First-principles data

Compound	Space group	Theory	Average volume per atom [A^3/atom]	expt.
FeNiB2	Pmc2_1	PET-OMAD-S (machine-learned potential)	7.7	-
Hf2Au	I4/mmm	PET-OMat-S (machine-learned potential)	20.6	volume 20.19 Å³/atom (diffraction)
Bi2SeSI2	Pmc2_1	PBEsol	31.0	-
CaBAs	C2/m	PBEsol	20.5	-
CsRb	Pm-3m	LDA	72.1	-
KNaAg2Se2	Cm	SevenNet-0 (machine-learned potential)	28.0	-
C	R-3	r2SCAN	5.6	C (Fd-3m): volume 5.67 Å³/atom (293 K, diffraction)
normal spinel MgIn2S4	-	PET-MAD-S 1.6 (machine-learned potential)	22.5	volume 21.80 Å³/atom (diffraction)
wurtzite HgS	-	r2SCAN	26.1	HgS (F-43m): volume 25.05 Å³/atom (diffraction)
wurtzite CdTe	P6_3mc	PBEsol	34.4	CdTe (F-43m): volume 34.01 Å³/atom (diffraction)
Hg4Te3S	P-43m	LDA	31.5	-
InAlO3	R3c	revPBE+D3(BJ)	10.2	-
chalcopyrite MgGeP2	-	PBEsol+D3(BJ)	21.4	-
NaAg3Sb4Se7S	R3m	PBEsol	23.0	-
WIrO4	P-42_1m	PBE	11.4	-
tetragonal SrTiO3	-	MACE-MPA-0 (machine-learned potential)	12.2	volume 11.84 Å³/atom (diffraction)
H16As3PF4	Cm	SevenNet-l3i5+D3(BJ) (machine-learned potential)	21.1	-
Mn3FeCo4P4	Pm	SevenNet-l3i5 (machine-learned potential)	11.2	-
PtAu2Cu9	P-3m1	PET-MAD-S 1.6 (machine-learned potential)	12.9	-
VOF	Pmmn	SevenNet-l3i5+D3(BJ) (machine-learned potential)	11.6	-
SrCa	P4/mmm	PBE	48.7	-
GeSSe	P3m1	PBE+D3(BJ)	20.6	-
Ga3AlP2As2	Pm	rev-vdW-DF2	22.2	-
rhombohedral Bi	R-3m	PBEsol	34.8	volume 35.38 Å³/atom (diffraction)
InGa3P2As2	Fmm2	SevenNet-0 (machine-learned potential)	23.4	-
LiNiO2	C2/m	PET-OMat-S (machine-learned potential)	8.6	-
Al3GaP4	P-43m	PET-OMAD-S+D3(BJ) (machine-learned potential)	19.9	-
Ti2TaVSi4	Pmm2	PBE	14.6	-
Co2ZrSi2	I4/mmm	PET-OMat-S (machine-learned potential)	13.6	-
InAlSeTe	P3m1	rev-vdW-DF2	30.5	-
SnGeSb4Te8	Cm	MACE-MPA-0+D3(BJ) (machine-learned potential)	31.0	-
ZrB2	Cmmm	PBE	10.2	ZrB2 (P6/mmm): volume 10.18 Å³/atom (diffraction)